formula & symmetry & case & functional & remark & result & measured \\
\hline
SnAu2BaS4 & C2221 & - & HSE06 & - & computed widest gap near the Fermi level 1.803 eV; computed gap between filled and empty levels 1.803 eV & - \\
Al2PtIrMg4 & P-6m2 & Pd substitutional on Pt (Pd(Pt)), 1 in 4 & PBEsol & - & substitution energy 0.8 eV & - \\
(10-10) SnGa2Mn2 surface & P-3m1 & 11.3 Å film & r2SCAN & - & computed band gap 0.0 eV & - \\
(100) Al2ZrSi surface & I4/mmm & 5.7 Å film & r2SCAN & - & surface energy 1.8 J/m2 & - \\
Bi2PoSe2 & R3m & atomically thin sheet, 2 layers & r2SCAN+D3(BJ) & doubtful & ionization energy 6.1 eV & - \\
Sn2Ni3Sc2 & R3m & neutral Sc vacancy (V(Sc)) (13-fold site), 28-atom cell & r2SCAN & - & density of states within about 0.4 eV of the Fermi level 0.675 states/eV per atom & - \\
Ba2AgGa4Ge3 & P-4m2 & neutral Ga vacancy (site 1 of 3), 30-atom cell, from the pure elements & HSE06 & doubtful: it includes the strain energy of another functional's geometry & defect formation energy 0.1 eV & - \\
Mo2Se3Te & P2/m & - & HSE12s & - & computed smallest direct gap 1.408 eV & Mo2Se3Te (alloy, P63/mmc): optical gap = 1.42 eV (1 layer, photoluminescence peak) \\
NbTa3Li2Na2Te8 & Cm & - & PBEsol & - & volume 23 Å³/atom & - \\
ZrTi6VN4 & Amm2 & - & MS2 & - & density of states within about 0.4 eV of the Fermi level 0.529 states/eV per atom & - \\
Be2Ge2PAs3 & C2 & Sn substitutional on Ge (Sn(Ge)), 1 in 8 & r2SCAN & - & substitution energy 0.2 eV & - \\
Zn3Cd2S5 & Cm & - & HSE06 & - & volume 22 Å³/atom & - \\